How well do first-principles methods describe scheelite-type SrMoO4 (I41/a)?

### C12
| source | value | notes |
|---|---|---|
| PBEsol | 61.89 GPa | calculated |
| PET-OMat-S (machine-learned potential) | 50.93 GPa | calculated |
| r2SCAN | 62.02 GPa | calculated |
| LDA | 79.8 GPa | calculated |
| PET-OMAD-S (machine-learned potential) | 60.39 GPa | calculated |
| experiment | 62 GPa | ultrasound velocities |
| experiment | 59.9 GPa | tetragonal |
| experiment | 59.85 GPa | single crystal |

### Young's modulus
| source | value | notes |
|---|---|---|
| PET-OMat-S (machine-learned potential) | 77.63 GPa | calculated |
| LDA | 94.63 GPa | calculated |
| r2SCAN | 92 GPa | calculated |
| r2SCAN+U | 92 GPa | calculated |
| r2SCAN+rVV10 | 96 GPa | calculated |
| PET-OMAD-S (machine-learned potential) | 84.08 GPa | calculated |
| PBEsol | 87.31 GPa | calculated |
| experiment | 87 GPa | - |

### Debye temperature
| source | value | notes |
|---|---|---|
| HSE06 | 366 K | calculated |
| LDA | 371 K | calculated |
| revTPSS | 357 K | calculated |
| revPBE | 327 K | calculated |
| rev-vdW-DF2 | 368 K | calculated |
| PBE0 | 367 K | calculated |
| r2SCAN | 375 K | calculated |
| BLYP | 342 K | calculated |
| vdW-DF-cx | 366 K | calculated |
| PET-OMat-S (machine-learned potential) | 345.8 K | calculated |
| PBE | 348 K | calculated |
| AM05 | 353 K | calculated |
| PBEsol | 363.4 K | calculated |
| r2SCAN+D3 | 378 K | calculated |
| experiment | 373 K | calorimetric, relaxation calorimetry |
| experiment | 252 K | scheelite, from elastic constants |